[MACE-MPA-0 (machine-learned potential)] Cr3Si-type Mo3Pt, (001) in-plane biaxial strain of +1%: volume = 16 Å³/atom; vs measured: unstrained Mo3Pt (Pm-3n): volume = 15.50 Å³/atom (diffraction)
[WC] hexagonal Hf3Pt2NiAl3 (P-62m): density of states within about 0.2 eV of the Fermi level = 0.295 states/eV per atom
[HSE06] ZrNi5As (P4/mmm): calculated band gap = 0.0 eV
[r2SCAN] cubic PuCo2 (Fd-3m): density of states within about 0.2 eV of the Fermi level = 2.010 states/eV per atom, spin polarisation near the Fermi level = 34.51 %, largest spin moment on one atom = 4.688 μB
[LDA] Ni8AuInSn2 (P3m1): density of states within about 0.4 eV of the Fermi level = 0.861 states/eV per atom
[TASK] hexagonal LaSH (P-6m2), 9 GPa: hole mass (harmonic mean over directions) = 0.444 m_e
[rev-vdW-DF2] skippenite (Bi2Se2Te) (R-3m), uniaxial strain ε = +2.4% along [0001]: volume = 31 Å³/atom; vs measured: unstrained Bi2Se2Te (R-3m): volume = 29.43 Å³/atom (diffraction)
[PBEsol] tetragonal CuZrP2 (P4/nmm), 6 GPa: calculated band gap = 0.0 eV